Computed values

calcium fluosilicate (R-3), nonmagnetic calculation | DFT (r2SCAN) | cell volume per atom: 14 A^3/atom
titanium(II) hydride (P6_3/mmc) | DFT (r2SCAN) | total magnetic moment per atom: 0.0 μB/atom
CaNaO3Sc (C2) | DFT (r2SCAN) | total magnetic moment per atom: 0.0 μB/atom
yttrium hypocarbide electride | r2SCAN+rVV10 | density ρ: 4.58 g/cm3 | energy above the convex hull of competing phases: -66 meV/atom | cohesive energy per atom: 5.89 eV per atom | electronic DOS g(E_F): 0.41 per eV per atom
Cs2PtH6 (Fm-3m) | DFT (r2SCAN) | calculated bandgap: 4.2 eV
potassium orthostannate (P-1) | DFT (PBE) | cell volume per atom: 21 A^3/atom; vs experimental value: volume = 19.83 Å³/atom (diffraction)
NaNbO3 (P21/c) | DFT (PBE) | density ρ: 4.37 g/cm3 | energy above the convex hull of competing phases: 76 meV/atom | cohesive energy per atom: 5.93 eV per atom; vs experimental value: NaNbO3 (natroniobite): density = 4.4 g/cm³ (natural mineral, specific gravity)
ThOs2Si2 (I4/mmm) | DFT (r2SCAN) | density ρ: 12.75 g/cm3 | energy above the convex hull of competing phases: -140 meV/atom | cohesive energy per atom: 7.09 eV per atom | electronic DOS g(E_F): 0.49 per eV per atom
Be7N8P2 (F-43m) | DFT (PBE) | G-modulus: 197 GPa | Young's modulus E: 464 GPa
BeMg3Se4 (P-43m) | hybrid DFT (HSE06) | total magnetic moment per atom: 0.0 μB/atom
FeOCl-type titanium nitride bromide | r2SCAN+rVV10 | cell volume per atom: 18 A^3/atom; vs experimental value: volume = 18.26 Å³/atom (diffraction)
LiLuS2 (I4_1/amd) | r2SCANh | calculated bandgap: 3.0 eV
GaMgSc (P6_3/mmc) | DFT (r2SCAN) | cell volume per atom: 20 A^3/atom
BaGe4K2 (P3m1) | DFT (r2SCAN) | total magnetic moment per atom: 0.0 μB/atom
As4BIrSi3 (P1) | DFT (LDA) | calculated bandgap: 1.5 eV
Al2NiSc2Si4 (I4/mmm) | DFT (r2SCAN) | total magnetic moment per atom: 0.0 μB/atom
Ga2Pd6Si (P-62m) | DFT (PBE) | density ρ: 9.91 g/cm3 | energy above the convex hull of competing phases: 2 meV/atom | cohesive energy per atom: 4.21 eV per atom | electronic DOS g(E_F): 0.38 per eV per atom
Au3NaSi (R-3m) | DFT (r2SCAN) | density ρ: 8.84 g/cm3 | energy above the convex hull of competing phases: 131 meV/atom | cohesive energy per atom: 3.36 eV per atom | electronic DOS g(E_F): 0.16 per eV per atom
AsCsCu2O4 (I4_1/amd), nonmagnetic calculation | DFT (r2SCAN) | formation energy: -1.2 eV per atom
B2MoTa2 (P4/mbm) | DFT (PBE) | cell volume per atom: 12 A^3/atom
AsCsHfMnS2 (Cmcm) | DFT (r2SCAN) | total magnetic moment per atom: 0.0 μB/atom
AgRb2Se4Ta (Fddd) | DFT (PBE) | formation energy: -0.9 eV per atom
HBr3 (P21) | r2SCAN+rVV10 | total magnetic moment per atom: 0.0 μB/atom
Tl2MgZrSe4 (I-42m) | r2SCAN+rVV10 | formation energy: -1.1 eV per atom